Calculated properties

DFT-r2SCAN gives ScZr2S4 (space group Cmmm, no. 65) a formation energy from the elements of -1.93 eV/atom. r2SCAN+D4 predicts that bismuth tellurium iodide (BiTeI) (space group C2/m, no. 12) has a formation energy from the elements of -0.38 eV/atom. In experiments on BiTeI (P3m1), the formation enthalpy is -82.58 kJ/mol (298 K, EMF data of Aliev and Babanly 2008). r2SCAN+U predicts that Na2LiCoF6 (space group I4/m, no. 87) has a formation energy from the elements of -2.72 eV/atom. r2SCAN+rVV10 gives BaIn2Br4 (space group C2, no. 5) a formation energy from the elements of -1.47 eV/atom. DFT-r2SCAN predicts that LaZnSbO (space group P4/nmm, no. 129) has a formation energy from the elements of -1.95 eV/atom. r2SCAN+rVV10 predicts that CsScI4 (space group I-4, no. 82) has a formation energy from the elements of -1.49 eV/atom. DFT-r2SCAN gives RbLa2CuTe2S2 (space group Cmcm) a formation energy from the elements of -1.72 eV/atom. r2SCAN+D4 gives GaTeI (space group Pnma) a formation energy from the elements of -0.50 eV/atom. r2SCAN+rVV10 predicts that AcGaO (space group Cmcm, no. 63) has a formation energy from the elements of -2.25 eV/atom. DFT-HSE06 predicts that Mg2Zn3SeS4 (space group I-4m2, no. 119) has a formation energy from the elements of -1.16 eV/atom. DFT-r2SCAN predicts that LuNbFeRu (space group F-43m, no. 216) has a formation energy from the elements of -0.13 eV/atom. r2SCAN+rVV10 predicts that CsPbF3 (space group R3c) has a formation energy from the elements of -2.74 eV/atom. r2SCAN+rVV10 gives ThGe (space group Fm-3m, no. 225) a formation energy from the elements of -0.90 eV/atom. DFT-r2SCAN gives Cr3NiH4 (space group P4/mmm, no. 123) (no spin) a formation energy from the elements of 0.27 eV/atom. DFT-r2SCAN gives GeF3 (space group R-3, no. 148) a formation energy from the elements of -2.42 eV/atom. DFT-r2SCAN gives MgRh2Zn (space group Fm-3m, no. 225) a formation energy from the elements of -0.45 eV/atom.